Computed values

Task: estimate the optB86b-vdW result for RbGeTe2 (space group I4/mcm, no. 140) (in the unit cell of RbSnTe2).
Answer: electronic DOS in a window of about ±0.2 eV centered on the Fermi energy 0.448 states/eV per atom

Task: estimate the r2SCAN+D3(BJ) result for orthorhombic SiS2 (-4.5% (010) biaxial strain, out-of-plane dimension fixed).
Answer: calculated lowest direct band-gap energy E_dir 3.409 eV

Experiment gives unstrained BiO2 (monoclinic, C2/c) an optical gap of 2.0 eV (powder, UV-Vis diffuse reflectance).
Q: What does HSE06 give for BiO2 (space group C2/c) (+3% biaxial strain in the (100) plane, other dimensions held)?
A: The calculated E_gap is 2.21 eV.

Q: What does PET-OMAD-S (machine-learned potential) give for AgCu2Al (space group Pm, no. 6) (+1.2% strain applied along the [010] axis)?
A: The strain energy is 0.333 meV/atom and the uniaxial stress (tension positive) is 0.655 GPa.

Q: What does PBE give for La2Fe17B3 (space group R-3m)?
A: The cell parameter a is 8.888 Å and the lattice parameter c is 12.49 Å.

Q: What does r2SCAN give for fcc Al?
A: The electronic DOS in a window of about ±0.2 eV centered on the Fermi energy is 0.351 states/eV per atom and the mean Fermi velocity ⟨v_F⟩ is 15.38 10⁵ m/s.

Q: What does LAK give for AuCu2Li (space group I-4m2, no. 119) ((110) plane strained biaxially by +0.8%)?
A: The electronic DOS in a window of about ±0.2 eV centered on the Fermi energy is 0.251 states/eV per atom and the mean Fermi velocity ⟨v_F⟩ is 10.35 10⁵ m/s.

Q: What does r2SCAN give for MnFeNi4Ga2 (space group P4/mmm, no. 123) (+2% strain applied along the [001] axis)?
A: The cell parameter a is 3.775 Å, the lattice parameter c is 6.650 Å, the crystallographic density D_x is 8.499 g/cm³, the average nearest-neighbor distance is 2.502 Å, the distance from manganese to the closest atom in its first coordination shell is 2.542 Å and the longest Mn bond length in the first coordination shell is 2.669 Å.

Task: estimate the PBEsol result for In4GaScAs6 (space group Pmm2, no. 25) (remark: doubtful: the gap is so narrow that the bands may be inverted).
Answer: conduction-band effective mass 0.05 m_e

Task: estimate the r2SCAN result for Ca4Mn3Zn (space group Pmm2, no. 25) (P = 1.5 GPa).
Answer: net magnetic moment μ 1.45 μ_B/atom

Task: estimate the r2SCAN+D3(BJ) result for C18H16N2O4 (space group P-1, no. 2) ((100) plane strained biaxially by -3%).
Answer: calculated lowest direct band-gap energy E_dir 2.830 eV

Q: What does r2SCAN give for Hf2TiSiO8 (space group P2/m, no. 10) (P = 9 GPa)?
A: The volume is 10.4 Å³/atom.

In the lab, Fe1.5Ge (alloy, Ni2In type, P63/mmc) shows a saturation moment per atom of 0.84 μB.
Q: What does PBEsol+SOC give for Fe3Ge2 (space group R-3m, no. 166) (parallel spin alignment)?
A: The net magnetic moment μ is 0.97 μ_B/atom.

Task: estimate the PET-OMAD-S (machine-learned potential) result for Ca4NiS6 (space group R-3c, no. 167).
Answer: frequency of the lowest Γ-point optical mode (negative values denote imaginary frequencies) 47.01 cm-1

Q: What does PBEsol give for Fe5Co4Pt (space group P4/mmm, no. 123)?
A: The net magnetic moment μ is 2.08 μ_B/atom.

Task: estimate the r2SCAN result for Sc5Co4Ga (space group P4/mmm).
Answer: electronic DOS in a window of about ±0.2 eV centered on the Fermi energy 0.375 states/eV per atom, spin polarisation of the electronic states near the Fermi level 10.34 % and highest spin magnetic moment among all atomic sites 1.297 μB

Q: What does HSE06 give for CuMn2InS4 (space group I-42m)?
A: The crystallographic density D_x is 3.957 g/cm³, the average nearest-neighbor distance is 2.388 Å, the cell parameter a is 5.578 Å, the lattice parameter c is 11.23 Å and the mean distance between the sulfur site and the 4 closest atoms is 2.422 Å.

Experiment gives Ag2O (Pn-3m) a volume of 17.50 Å³/atom (diffraction).
Task: estimate the PET-MAD-S 1.6 (machine-learned potential) result for Ag2O (space group R-3m).
Answer: volume 14.2 Å³/atom

Q: What does PBEsol+DMFT give for CsCl-type CoSi (space group Pm-3m) (-0.5% uniaxial strain along [111])?
A: The maximum long-time d-shell magnetic moment in the paramagnetic phase is 0.259 μB, the largest instantaneous d-shell moment m_inst is 1.310 μB and the quasiparticle mass renormalization is 1.442.

Q: What does r2SCAN give for Cd2HgZnSe4 (space group Pm, no. 6)?
A: The mean distance between the selenium site and the 4 closest atoms is 2.616 Å.

Q: What does HSE06+BSE give for Ag4SeF2 (space group I4/mmm, no. 139) (in the unit cell of Ag4SF2)?
A: The n_BSE(589 nm) is 2.556.

Task: estimate the r2SCAN+D3(BJ) result for C3H3BrO2 (space group Cmc21, no. 36) (P = 2 GPa).
Answer: calculated E_gap 3.03 eV

Measurements on unstrained AgGaP2Se6 (P-31c) find a volume of 23.44 Å³/atom (diffraction).
Q: What does rev-vdW-DF2 give for AgGaP2Se6 (space group P-31c) (-1% biaxial strain in the (0001) plane)?
A: The volume is 23.3 Å³/atom.

Task: estimate the r2SCANh+SOC result for Nb4Ir4Ga2BiSb (space group I-4, no. 82) ([110], [001] shear strain component = +6.75%).
Answer: calculated lowest direct band-gap energy E_dir 1.079 eV